At the PBE0 level, K2SnF6 (space group P-31c, #163) shows an average volume per atom of 19.3 A^3/atom. Measurements on SrSn(BO3)2 (R-3) find a volume of 11.82 Å³/atom (diffraction). At the HSE06 level, dolomite-type SrSn(BO3)2 (space group R-3) shows an average volume per atom of 11.9 A^3/atom. At the r²SCAN level, BaLaNb2O6 (space group Fm-3m) shows an average volume per atom of 13.6 A^3/atom. At the r2SCAN+D4 level, PtI2 (space group Pnma, #62) shows an average volume per atom of 35.9 A^3/atom.